First-principles data

formula, space group, system, theory, volume per atom [Å^3/atom], experiment
AuCu I, -, "ε_[110] = +2%, uniaxial", PBEsol, 14.2, unstrained AuCu (P4/mmm): volume = 14.39 Å³/atom (diffraction)
LaEu₃Fe₄C₄, No. 107, -, HISS, 17.2, -
Hg₃Be₃Se₄Te₂, No. 156, -, r²SCANh, 24.7, -
MgCdZn₂Se₂S₂, No. 5, -, r²SCAN, 23.3, -
Pt₂Au₃, No. 166, under biaxial strain of -2% in the (0001) plane, EAM (force field), 17.1, -
beryllium telluride (BeTe), No. 136, "ε_[110] = -2%, uniaxial", PBEsol, 23.0, -
Rb2Zn2OSe2, C2/m, -, MACE-MPA-0 (machine-learned potential), 25.0, -
LaSc₃, No. 187, -, SevenNet-l3i5 (machine-learned potential), 27.2, -
CuAuGaBO₄, No. 82, -, HSE06, 10.6, -
TiAlTa₂C₄, No. 10, -, r²SCAN, 10.5, -
SrTiPt, P4/nmm, -, PBEsol, 24.2, -
Ca₂AuPd, No. 225, -, HSEsol, 22.4, -
SrCoZn6, P4/mmm, -, PET-OMat-S (machine-learned potential), 18.6, -
wurtzite boron monophosphide, No. 186, -, PET-MAD-S 1.6 (machine-learned potential), 11.7, BP (F-43m): volume = 11.77 Å³/atom (diffraction)
YAlSi, No. 187, -, r²SCAN, 20.1, YAlSi (Cmcm): volume = 19.57 Å³/atom (diffraction)
Ga₃Al₄Sb₇, No. 160, -, PBEsol, 28.9, -